Within DFT (r2SCAN), Sc5Rh2In4 in Pbam is found to have a ρ of 6.56 g/cm^3, an E$_{compound}$ − E$_{competing}$ phases of -4 meV per atom, a cohesive energy of 4.46 eV per atom and a total DOS at the Fermi energy of 0.45 per eV per atom.
Within DFT (r2SCAN), orthorhombic Ti$_3$Si$_4$ in Cmcm is found to have a width of the energy window where the principal components of Re ε differ in sign of 0.00 eV, a chroma in the L*a*b* color space of 4, a CIE 1976 lightness (L*) of 77, a CIELAB a* of 2, a CIE 1976 colour parameter b* of 3 and a minimum plasma energy over polarizations of 2.19 eV.
rhombohedral Ti$_5$CN$_4$ in R$\bar{3}$m was studied in r²SCAN, for the best-conducting or the mean polarisation (remark: above a zero of ε1 at 2.24 eV that is too damped to count), where its lowest plasmon energy ħω_p (highest-conductivity or averaged polarization) equals 12.59 eV.
Within hybrid DFT (HSE06), trigonal Rb$_2$AgRhCl$_6$ in P$\bar{3}$m1 is found to have a calculated direct band gap of 2.85 eV and a calculated SOC-corrected band gap of 2.76 eV.
orthorhombic Sr$_2$Mn$_2$O$_5$ in Pbam was studied in r²SCAN, with HSE06's ε∞, where its highest phonon frequency at Γ with the non-analytical term correction equals 778 cm⁻¹ and its static birefringence equals 0.203.
Within DFT (r2SCAN), the trigonal SrRu$_2$O$_6$ (0001) surface in P$\bar{3}$1m is found to have a valence band maximum below the vacuum level of 3.52 eV.
Within r²SCAN+rVV10, TlAlF4 in P4/mmm is found to have an atomic volume of 13.7 Å3/atom. In the lab, it shows a volume of 14.23 Å³/atom (diffraction).
Within DFT (r2SCAN), cubic GaTa$_4$Se$_8$ in F$\bar{4}$3m is found to have a transport spin polarisation P$_t$ (negative for minority spin) of 0.00 %, a min. plasma freq. over all directions of 1.28 eV, a ħω_p (largest principal component) of 1.28 eV, a ρ × λ of 48.2 10⁻¹⁶ Ω m², a product of bulk resistivity and mean free path along the most favourable axis of 48.2 10⁻¹⁶ Ω m² and a ρλ figure of merit along the least favorable axis of 48.2 10⁻¹⁶ Ω m².
Within r²SCAN+rVV10, monoclinic Sn$_2$SeS in P2$_1$/m (temperature: 300) is found to have a highest principal lattice thermal conductivity (LTC) at 300 K from an r2SCAN phonon BTE calculation of 2.99 W/(m·K), a lattice contribution to the thermal conductivity at 300 K (directional average, single isotope per element, r2SCAN + BTE) of 1.77 W/(m·K), a 4ph scattering rate Γ$_{4ph}$ normalised by the total rate for heat-carrying modes at 300 K (BTE with r2SCAN force constants) of 13.0 %, a thermal-conductivity-weighted median phonon mean free path at 300 K from r2SCAN BTE calculations of 11.2 nm, a r2SCAN phonon thermal conductivity in the a direction at 300 K from Boltzmann transport theory of 1.31 W/(m·K) and a κ$_{ph}$(300 K) parallel to b from the Peierls–Boltzmann equation at the r²SCAN level of 2.99 W/(m·K).
Ca2AgGaTe4 in I-42m was studied in r²SCAN+rVV10, where its ρ equals 4.35 g/cm^3, its E$_{compound}$ − E$_{competing}$ phases equals 229 meV per atom and its cohesive energy equals 3.47 eV per atom.
tetragonal Hg$_2$GeSe$_4$ in I$\bar{4}$ was studied in HSE06, on the structure from r²SCANh, of the electrons alone, at long wavelengths, where its refractive index from the HSE06 hybrid functional equals 2.858 and its HSE06 birefringence equals 0.084.
orthorhombic CuGaTeS in I2$_1$2$_1$2$_1$ (temperature: 600, bands: hse06, carriers: holes, doping: 19) was studied in r²SCAN's bands fitted to HSE06's (with spin-orbit coupling), where its E$_{CBM}$ − E$_{VBM}$ of the bands used (HSE06+SOC) equals 1.22 eV.